First-principles data

| Compound | Symmetry | Case | Method | Remark | E_vac − E_CBM [eV] | experiment |
|---|---|---|---|---|---|---|
| wurtzite ZnS | P63mc | (11-20) surface, 3.8 Å film | WC | - | 3.10 | ZnS (cubic, F-43m): electron affinity = 3.9 eV (298 K) |
| monoclinic BiSbTe3 | P2/m, monoclinic | 2D sheet, 2 layers | LDA | - | 4.58 | - |
| rhombohedral Na2TaNbO6 (11-20) surface | R-3, rhombohedral | 11.1 Å film | PBE0@PBE | - | 2.61 | - |
| GaAlP2 | P3m1 | (11-20) surface, 5.8 Å film | LDA | - | 4.73 | - |
| rhombohedral ordered GaTe0.5Se0.5 | R3m, rhombohedral | 2D sheet, 1 layer | rev-vdW-DF2 | doubtful | 4.12 | - |
| As2Sb2SeTeS4 | - | 2D sheet | PBEsol | doubtful | 4.89 | - |
| scheelite-type ThGeO4 (0 0 1) surface | - | 8.6 Å film | LDA | - | 3.29 | - |
| beta-PbO | Pbcm | sheet, 1 layer | r2SCAN+rVV10 | - | 1.92 | - |
| orthorhombic ZrP2 (0 1 0) surface | Pnma, orthorhombic | 5.2 Å film | RPBE | - | 3.86 | - |
| trigonal ordered Mg0.5Zn0.5O (11-20) surface | P3m1, trigonal | 6.6 Å film | PBEsol | - | 3.35 | - |
| WSe2 | - | Mo_W in a sheet, 1 in 12 | PBEsol | - | 3.57 | - |
| 3R-InSe | - | 2D sheet, 1 layer | LDA | - | 4.46 | InSe (layered, R3m): electron affinity = 4.45 eV (few layers) |
| YbTlSSe | R3m | (11-20) surface, 8.4 Å film | PBE | 4f levels left out | 4.09 | - |
| monoclinic InGaPAs (0 1 0) surface | Pm, monoclinic | 6.1 Å film | PBE | - | 4.48 | - |
| Sc2SeTe2 | - | 2D sheet | PBE | doubtful | 4.68 | - |
| rock-salt ZnO | Fm-3m | (001) surface, 12.8 Å film | WC | - | 4.39 | ZnO (wurtzite, P63mc): electron affinity = 4.35 eV |
| trigonal Pb2SnS2Se (11-20) surface | P3m1, trigonal | 6.4 Å film | HSEsol | - | 3.83 | - |
| monoclinic ordered Hf0.5Zr0.5O2 (0 1 0) surface | P21/m, monoclinic | 7.2 Å film | PBE | - | 2.33 | - |
| ZrO2 | Pca21 | (100) surface, 10.5 Å film | LDA | - | 4.18 | ZrO2 (phase not stated): electron affinity = 2.4 eV |
| In2SbI | P63mc | sheet, 1 layer | PBE+D3(BJ) | doubtful | 3.85 | - |
| 4H-SiC (10-10) surface | P63mc, hexagonal | 8.0 Å film, hydrogen-capped | PBE | - | 2.19 | - |
| 4H-C (0001) surface | - | 16.5 Å film, hydrogen-capped | PBEsol | - | 0.84 | - |
| InSc2N3 | P3m1 | (11-20) surface, 6.9 Å film | LDA | - | 3.08 | - |
| 2H-WTe2 | P63/mmc, hexagonal | 2D sheet, 3 layers | revTPSS | - | 3.75 | - |